Experiment gives Cu2O (Pn-3m) a highest zone-centre phonon of 605 cm⁻¹ (cuprite, single crystal, infrared reflectance with Kramers-Kronig transformation).
Q: What does DFT (PBEsol) give for cuprite (dicopper oxide) (remark: without LO-TO splitting)?
A: The highest zone-center phonon is 662 cm⁻¹.

Q: What does vdW-DF-C09 give for beta-Ti3Au (space group Pm-3n)?
A: The density of states within about 0.2 eV of the Fermi level is 0.957 states/eV per atom.

Task: estimate the DFT (PBE) result for Ru3ZrC (space group Pm-3m, cubic).
Answer: volume 13.7 Å³ per atom

Q: What does rVV10 give for GeSc2Se2Te2 (space group R-3m, rhombohedral)?
A: The density is 4.818 g/cm³, the mean distance to the nearest neighbour is 2.757 Å, the lattice constant a is 3.872 Å, the lattice constant c is 45.85 Å and the mean distance from the Sc site to its 3 nearest neighbours is 2.806 Å.

Task: estimate the r2SCAN+D3(BJ)-ATM+SOC result for AlIn2NAs2 (space group Imm2, orthorhombic).
Answer: density of states within about 0.2 eV of the Fermi level 0.047 states/eV per atom

Task: estimate the revPBE result for Ni2PtFe3 (space group C2/m, monoclinic) (+3% isotropic strain within the (001) plane).
Answer: magnetic moment 1.68 μB per atom

Q: What does DFT (PBE) give for TiZrBa2O6 (space group P4/mmm, tetragonal)?
A: The formation energy is -3.18 eV per atom.

Task: estimate the EAM (force field) result for Pd4Co2Fe (space group R-3m, rhombohedral) (remark: without LO-TO splitting).
Answer: highest zone-center phonon 251 cm⁻¹

Q: What does rVV10 give for MoSnS4 (space group P-6m2, hexagonal)?
A: The volume is 20.7 Å³ per atom.

Task: estimate the PBE0@PBE result for lutetium orthoaluminate (space group R3m, rhombohedral).
Answer: theoretical band gap 6.18 eV

Q: What does PBE+D3(BJ) give for PbSnGe2 (space group P-4m2, tetragonal) (ε_[100] = -0.75%, uniaxial) (remark: doubtful)?
A: The density of states within about 0.2 eV of the Fermi level is 0.131 states/eV per atom.

Q: What does r2SCAN meta-GGA give for Ni2Al3 (space group R-3m, rhombohedral) (ε_[0001] = +1%, uniaxial)?
A: The density of states within about 0.2 eV of the Fermi level is 0.615 states/eV per atom.